DFT results

With GGA-PBE, we obtain for orthorhombic ordered GaP0.75As0.25 (Amm2) a formation energy of -0.4 eV per atom. With r²SCAN, we obtain for InCoO3 (P63/mmc) (remark: doubtful: it includes the strain energy of another functional's geometry) a formation energy of -1.4 eV per atom. With GGA-PBEsol, we obtain for rhombohedral MgPbSSe (R3m) a formation energy of -1.0 eV per atom. Calculations on cubic AlCoMnTa (F-43m) with GGA-PBE yield a lattice constant a of 5.940 Å, a density of 10.20 g/cm³ and a mean distance to the nearest neighbour of 2.572 Å. Calculations on orthorhombic SiYb (Cmcm) with GGA-PBEsol (remark: without LO-TO splitting) yield a highest zone-center phonon of 395 cm⁻¹. Calculations on trigonal SSe5Sn3 (P3m1) with r²SCAN yield a hole mass (harmonic mean over directions) of 0.657 m_e. Calculations on orthorhombic HfO8Ta3 (Pmmm) (lattice fixed to that of HfV3O8) with GGA-PBEsol yield a mean distance to the nearest neighbour of 1.928 Å and a mean distance from the Ta site to its 6 nearest neighbours of 1.961 Å. With r²SCAN, we obtain for orthorhombic PtRuW2 (Pmm2) a formation energy of -0.1 eV per atom. Calculations on tetragonal AlMnY (P4/nmm) with PET-OMat-S (machine-learned potential) (remark: without LO-TO splitting) yield a highest zone-center phonon of 324 cm⁻¹. Calculations on ScGaO3 (R32) (-1.2% biaxial strain in the (0001) plane) with GGA-PBE yield a volume of 11 Å³ per atom. With HSE06@PBE, we obtain for trigonal ordered Mg0.25Cd0.5Zn0.25S (P3m1) (P3m1 ordered phase, 40% dissimilar pairs) a calculated band gap of 2.6 eV. With PBE+D3(BJ), we obtain for hexagonal AlB2N3 (P-6m2) a lattice constant a of 2.699 Å, a lattice constant c of 20.32 Å, a density of 2.347 g/cm³ and a mean distance to the nearest neighbour of 1.592 Å. Calculations on orthorhombic N3Th2Zn (Immm) with r²SCAN yield a formation energy of -1.4 eV per atom. Calculations on monoclinic ordered Hf0.25Zr0.25Ti0.5O2 (Cm) (sheared by +3.38% between the [010] and [100] axes) with PBE0 yield a calculated smallest direct gap of 5.347 eV. With MACE-MPA-0 (machine-learned potential), we obtain for monoclinic Ag11NiSbSn3 (Pm) (-2% equibiaxial strain in (100)) a volume of 19 Å³ per atom. Calculations on hexagonal-diamond Ge (P63/mmc) (-1.5% uniaxial strain along [11-20]) with r²SCAN yield a volume of 23 Å³ per atom. Experimentally, unstrained Ge (Fd-3m) has a volume of 22.64 Å³/atom (298 K, diffraction).